Simulation summary

1. monoclinic HfTeO₅ [Cc]: HSE06 theoretical least direct gap 3.10 eV
2. powellite (MoCaO₄): r2SCAN theoretical least direct gap 3.79 eV; vs experiment: band gap = 3.79 eV (tetragonal scheelite, powder, UV-vis diffuse reflectance)
3. orthorhombic TbSO₃Cl [Pnma]: HSE06 (remark: 4f levels left out) theoretical least direct gap 6.40 eV
4. tetragonal SnGa₄Sb₂Te [I4̄]: HSE06 theoretical least direct gap 0.61 eV, theoretical band gap with spin-orbit coupling 0.38 eV
5. monoclinic Ti₂Si₂O₇ [C2/m]: r2SCAN theoretical least direct gap 1.06 eV
6. CaSn4Te5 [I4/mmm]: HSE06 theoretical least direct gap 0.54 eV, theoretical band gap with spin-orbit coupling 0.33 eV
7. monoclinic CuCdAlTe₃ (copper cadmium aluminum telluride) [Cm]: HSE06 theoretical least direct gap 1.52 eV, theoretical band gap with spin-orbit coupling 1.36 eV
8. rhombohedral Sr₂La₂O₅ (strontium lanthanum oxide) [R3̄m]: r2SCAN theoretical least direct gap 4.21 eV
9. orthorhombic Ba₂MnTe₃ (barium manganese telluride) [Pnma]: HSE06 theoretical least direct gap 2.06 eV
10. rhombohedral BiSbTeSe₂ [R3m]: HSE06+D3 theoretical least direct gap 0.52 eV, theoretical band gap with spin-orbit coupling 0.30 eV, density 7.35 g/cm³, energy above competing phases -3 meV/atom; vs experiment: BiSbTeSe2 (alloy, R-3m): band gap = 0.26 eV (5 K, onset of infrared transmittance); BiSbTeSe2 (phase not stated): band gap = 0.3 eV (single crystal, approximate, bulk gap of topological insulator)
11. orthorhombic HoO₄N [Aem2]: HSE06 (remark: 4f levels left out) theoretical least direct gap 4.70 eV, theoretical band gap with spin-orbit coupling 4.49 eV
12. trigonal Cr₂UO₆ (chromium uranium oxide) [P3̄1m]: HSE06 theoretical least direct gap 2.75 eV, theoretical band gap with spin-orbit coupling 2.59 eV
13. MgBeSn2As4 [I-4]: HSE06 theoretical least direct gap 1.27 eV
14. tetragonal Zn₂GeSiP₄ [I4̄]: HSE06 theoretical least direct gap 2.05 eV
15. orthorhombic Tl₂Cu₂SnTe₄ (thallium copper tin telluride) [Fmm2]: HSE06 theoretical least direct gap 0.99 eV, theoretical band gap with spin-orbit coupling 0.67 eV, density 7.31 g/cm³, energy above competing phases 9 meV/atom
16. tetragonal MgHgTe₂ (magnesium mercury telluride) [I4̄2d]: HSE06 theoretical least direct gap 1.56 eV, theoretical band gap with spin-orbit coupling 1.27 eV